Calculated properties

We ran GGA-PBE on RbIF6 (space group P63mc) and found that its average volume per atom is 37.4 Å3/atom.
We ran r²SCAN on the potassium cadmium aluminum arsenide KCdAlAs2 (space group I-4m2) and found that its average volume per atom is 26.0 Å3/atom.
When the lithium mercury oxide Li2HgO2 (space group Amm2) is calculated with r²SCAN, the average volume per atom is 13.2 Å3/atom.
We ran r²SCAN on ordered BSe0.25S0.75 (space group P-3m1) and found that its average volume per atom is 15.4 Å3/atom.
We ran GGA-PBE on the strontium technetium oxide Sr3TcO6 (space group P2_1/c) and found that its average volume per atom is 14.9 Å3/atom.
When the cesium iron oxide CsFe2O4 (space group I-4) is calculated with r²SCAN, the average volume per atom is 19.1 Å3/atom.
When the strontium nickel silicide SrNi12Si6 (space group R-3m) is calculated with GGA-PBE, the average volume per atom is 13.2 Å3/atom.
Experiment gives Li8Pb3 (R-3m) a volume of 19.03 Å³/atom (diffraction). We ran GGA-PBE on intermetallic Li8Pb3 (space group R-3m) and found that its average volume per atom is 19.2 Å3/atom.